Computed values

formula & space group & case & theory & remark & result & experiment \\
\hline
Ag2Al3Co & No. 123 & - & PET-OMat-S (machine-learned potential) & without LO-TO splitting & maximum zone-center phonon frequency (no LO-TO splitting) 312 cm^-1 & - \\
hexagonal Si2Y & - & +3.6% axial strain in the [1-100] direction & DFT-LDA & doubtful & strain energy E_s -6.199 meV/atom & - \\
GePtSiZr & No. 31 & - & WC & - & volume 16.8 A^3/atom & - \\
CrB-type CaSi & Cmcm & - & GGA-PBEsol & - & softest optical mode frequency at q = 0 (negative if unstable) 150.9 cm^-1; λ_e-ph 0.252; electron mean free path λ (300 K) 8.745 nm & - \\
6H-SZn & - & 3 GPa & GGA-PBEsol & without LO-TO splitting & maximum zone-center phonon frequency (no LO-TO splitting) 353 cm^-1 & SZn (F-43m) at ambient pressure: highest zone-centre phonon 277.5 cm⁻¹ (16 K, Raman scattering) \\
Cs3Sc2AlSb3H3 & R3 & - & r²SCAN & - & softest optical mode frequency at q = 0 (negative if unstable) 39.92 cm^-1; average electronic part of the relative permittivity 5.809; mean long-wavelength refractive index 2.410 & - \\
Heusler FeCo2Ge & Fm-3m & -1.2% uniaxial strain along [110] & WC & - & electronic DOS in a window of about ±0.2 eV centered on the Fermi energy 1.158 states/eV per atom; ⟨v_F⟩ 2.082 10⁵ m/s; spin polarisation in the vicinity of the Fermi level -66.71 %; maximum site-projected spin moment 2.796 μB & - \\
InN2Sc & No. 38 & - & PET-OMAD-S (machine-learned potential) & - & K_0 180 GPa & - \\
O6PbTa2 & No. 123 & +0.75% axial strain in the [001] direction & HLE16 & - & average electronic part of the relative permittivity 5.883; mean long-wavelength refractive index 2.426; double refraction (n_e − n_o) -0.038 & - \\
Al3Cu2La & No. 191 & - & LDA (VWN) & - & electronic DOS in a window of about ±0.2 eV centered on the Fermi energy 0.323 states/eV per atom & - \\
CuGaSe2 & No. 156 & - & HSEsol & - & volume 21.6 A^3/atom & CuGaSe2 (I-42d): volume 21.76 Å³/atom (293 K, diffraction) \\
BPSi2 & No. 122 & 2 GPa & HSE & - & calculated band gap 0.91 eV & - \\